First-principles data

Zr2MgN3 (#141) / r2SCAN, from the optical spectrum / conduction-electron plasma energy 4.85 eV
NbSc3N4 (#221) / r²SCAN / theoretical density 5.34 g/cm³ / formation energy ΔE_cp relative to the most competing phases 52 meV/atom / cohesive energy 6.68 eV atom⁻¹ / electronic density of states at the Fermi level N(E_F) 0.20 per eV per atom
BeHfB (#187), spin-orbit: if heavy / the Boltzmann equation for a metal (r2SCAN, scaled by Ziman's formula, with PBEsol's spin-orbit correction) / r2SCAN Ziman electron-phonon resistivity at 77 K, SOC-corrected where applicable 1.09 uOhm cm
Al2Co2GeO8 (#12) / r2SCAN+U / calculated smallest valence-to-conduction band separation at the same k-point 2.64 eV / calculated band gap with SOC 2.50 eV
beta-B2O3 (#36) / DD-RSH-CAM / calculated band gap 12.96 eV; vs expt.: B2O3 (α, hexagonal, P3121): band gap = 9.0 eV
AlLu3SrSiO9 (#14) / r²SCAN / κ-weighted median phonon MFP (r2SCAN, BTE, 300 K) 34.9 nm / mean κ_lat at room temperature with no phonon–isotope scattering (r2SCAN phonon BTE) 1.91 W m⁻¹ K⁻¹ / four-phonon contribution to the total scattering rate of heat-carrying phonons at room temperature (BTE, r2SCAN) 11.0 %
monoclinic AlGaO3 (#12) / HSE06 / total (electronic + ionic) dielectric constant 9.5
Ba5Rh2Pd2Ge4H5F (I-4m2) / PBEsol / net magnetization 0.00 Bohr magnetons per atom
ZrGe2O6 (#162) / r²SCAN / V/N 10.4 Å³/atom
AlV5Ti3 (#44) / PBEsol / E_form -0.01 eV atom⁻¹
Al3CuSiAs4Se (#1) / r²SCAN / net magnetization 0.00 Bohr magnetons per atom
SbSiTe3 (#162) / HSE06+D3 / calculated smallest valence-to-conduction band separation at the same k-point 0.67 eV / theoretical density 5.95 g/cm³ / formation energy ΔE_cp relative to the most competing phases -21 meV/atom; vs expt.: SbSiTe3 (R-3): band gap = 0.6 eV (powder, optical absorption edge)
(S12)(CO2) (P-1) / HSE06+D3 / E_form -0.24 eV atom⁻¹
ScGeTe (P4/nmm) / r2SCAN+rVV10 / V/N 21.9 Å³/atom
TaLiSe2 (#160), temperature: 300 / Boltzmann equation in PET-MAD, on a structure that the potential relaxed and DFT didn't / κ_C/(κ_P + κ_C) at room temperature (phonon BTE, ML potential) 1.56 % / proportion of heat-carrying phonon scattering due to 4-phonon interactions at room temperature (Peierls-Boltzmann equation, machine-learning force field) 14.6 % / phonon mean free path at 50% cumulative lattice thermal conductivity at room temperature (BTE, machine-learning potential) 22.8 nm / MLIP lattice thermal conductivity in the a direction at room temperature from the phonon BTE 6.99 W m⁻¹ K⁻¹ / MLIP-BTE κ_l ∥ b at room temperature 6.99 W m⁻¹ K⁻¹ / κ_L,c(300 K) from MLIP + phonon BTE 2.17 W m⁻¹ K⁻¹
SrMnC2O6 (#2) / r2SCAN+U, with HSE06's ε∞ / highest zone-centre phonon wavenumber with the longitudinal-optical (LO) correction 1569 1/cm / Pekar factor 1/ε_∞ − 1/ε_0 0.262